First-principles data

| formula | symmetry | system | functional | remark | result | lab value |
|---|---|---|---|---|---|---|
| CaCo2BP | I4mm | Mn-on-Co substitution, 1 in 10 | optB88-vdW | doubtful: it includes the strain energy of another functional's geometry | substitution energy 0.3 eV | - |
| RbK2SnSb3 | Cm | (010) slab, 8.6 Å film | GGA-PBEsol | - | mean distance to the nearest neighbour 3.103 Å; distance between the film's outermost nuclei 8.007 Å; shortest distance between two atoms 2.704 Å | - |
| HgZnSSe | Pm | (010) slab, 10.1 Å film | vdW-DF2 | - | electron affinity 4.9 eV | - |
| HfZrMoN3 | P6_3mc | neutral Mo-on-Zr antisite, 48-atom cell, from the pure elements | PET-OMat-S (machine-learned potential) | - | formation energy 2.6 eV | - |
| VCr2AlB4 | Pmmm | neutral O interstitial defect, 32-atom cell, from the pure elements | GGA-PBEsol | - | formation energy -1.6 eV | - |
| FePt5Zn4 | P4/mmm | (110) slab, 7.9 Å film | GGA-PBEsol | - | surface energy 2.0 J/m2 | - |
| ferroelectric lithium metaniobate | R3c | Se-on-Nb substitution, 1 in 8 | HSE06 hybrid DFT | - | calculated widest gap near the Fermi level 2.133 eV; calculated gap between filled and empty levels 1.038 eV; net spin moment of the cell 1 μB; largest spin moment on one atom 0.157 μB | undoped LiNbO3 (R3c): band gap = 3.97 eV (optical absorption edge) |
| Hg5Zn2Se7 | P1 | As-on-Se substitution (site 2 of 4), 1 in 14 | HSE06 hybrid DFT | - | substitution energy 1.7 eV | - |
| TiPtS3Se | Cm | - | rev-vdW-DF2 | - | calculated widest gap near the Fermi level 0.336 eV; calculated gap between filled and empty levels 0.336 eV | - |
| TaWC2 | P-6m2 | (11-20) slab, 7.4 Å film | SOGGA | - | density of states within about 0.2 eV of the Fermi level 0.560 states/eV per atom | - |
| Cd3Se2Te | Imm2 | (010) slab, 13.2 Å film | HSE06 hybrid DFT | - | mean distance to the nearest neighbour 2.651 Å; distance between the film's outermost nuclei 11.49 Å; shortest distance between two atoms 2.600 Å | - |
| natisite-type Na2TiGeO5 | - | Sb-on-Ge substitution, 1 in 4 | r2SCAN meta-GGA | doubtful | substitution energy 3.2 eV | - |
| Ba2UMnS4O2 | I4/mmm | - | HSE06 hybrid DFT | - | largest spin moment on one atom 4.430 μB | - |
| CsLi2H6N3 | Cmcm | Ge-on-N substitution (5-fold site), 1 in 12 | r2SCAN meta-GGA | - | lattice constant a 9.195 Å; lattice constant b 11.49 Å; lattice constant c 5.369 Å; mean distance from the doped site to its 2 nearest neighbours 1.582 Å; change in volume per atom 8.968 % | - |
| InAlPSb | R3m | (11-20) slab, 6.3 Å film | DFT-LDA | - | ionization energy 5.1 eV | - |
| Sb2SSeTe | Cm | sheet, 1 layer | r2SCAN+D3(BJ) | - | formation energy -0.2 eV/atom | - |
| In6Al2P5As3 | P1 | - | r2SCANh | - | calculated widest gap near the Fermi level 1.601 eV; calculated gap between filled and empty levels 1.601 eV | - |
| NiAuAgIn2 | P3m1 | neutral Ag-on-Au antisite, 30-atom cell, from the pure elements | vdW-DF2 | doubtful: it includes the strain energy of another functional's geometry | formation energy 0.2 eV | - |
| ZrTaSi | I4/mmm | (001) slab, 21.9 Å film | GAM | doubtful: it includes the strain energy of another functional's geometry | surface energy 1.9 J/m2 | - |
| Cs5CuAs2 | R-3m | (10-10) slab, 5.3 Å film | BEEF-vdW | doubtful: it includes the strain energy of another functional's geometry | surface energy 0.2 J/m2 | - |
| Ga8N7P | Cm | neutral Ga monovacancy (site 4 of 6), 32-atom cell, from the pure elements | GGA-PBEsol | - | formation energy 2.9 eV | - |
| Ta3B2 | P4/mbm | - | HSE06 hybrid DFT | - | density of states within about 0.4 eV of the Fermi level 0.224 states/eV per atom | - |
| Sn3Pb | I-42d | - | r2SCAN meta-GGA | - | density of states within about 0.4 eV of the Fermi level 0.481 states/eV per atom; energy of mixing from Sn and Pb in the I41/amd structure 5.848 meV/atom | - |
| Pt2Ni3Al5 | P4/mmm | neutral Ni monovacancy (8-fold site), 40-atom cell | r2SCAN meta-GGA | - | mean outward shift of the defect site's first shell of neighbours -0.062 Å; largest shift of a host atom 0.111 Å | - |
| ordered In0.75Al0.25Sb | R3m | - | r2SCAN meta-GGA | - | calculated widest gap near the Fermi level 0.407 eV; calculated gap between filled and empty levels 0.407 eV | - |
| RbZn4P3 | R-3m | neutral P monovacancy (4-fold site), 32-atom cell | r2SCAN meta-GGA | - | mean outward shift of the defect site's first shell of neighbours -0.181 Å; largest shift of a host atom 1.496 Å | - |
| Fe5Co7 | P3m1 | - | r2SCAN meta-GGA | - | density of states within about 0.4 eV of the Fermi level 0.944 states/eV per atom; spin polarisation near the Fermi level -72.27 % | - |
| Y2Sc3In2N7 | R3m | Hf-on-Sc substitution (site 3 of 3), 1 in 9 | r2SCAN meta-GGA | - | calculated widest gap near the Fermi level 0.968 eV; calculated gap between filled and empty levels 0.000 eV | - |
| MoVS2Se2 | P-6m2 | - | r2SCAN+D3(BJ) | - | density of states within about 0.4 eV of the Fermi level 0.310 states/eV per atom; spin polarisation near the Fermi level -25.57 %; largest spin moment on one atom 1.034 μB | - |
| K4ZnAsP | R3m | Ba-on-K substitution (next to 3 As, 6 K and 1 P), 1 in 16 | r2SCAN meta-GGA | - | substitution energy -0.2 eV | - |
| cadmium monoxide (CdO) | P6_3/m | (0001) slab, 7.4 Å film | vdW-DF2 | - | electron affinity 5.4 eV | - |
| ThFe2Ge2 | I4/mmm | Si-on-Ge substitution, 1 in 10 | r2SCAN meta-GGA | - | lattice constant a 4.105 Å; lattice constant c 9.750 Å; mean distance from the doped site to its 4 nearest neighbours 2.262 Å; change in volume per atom -0.570 % | - |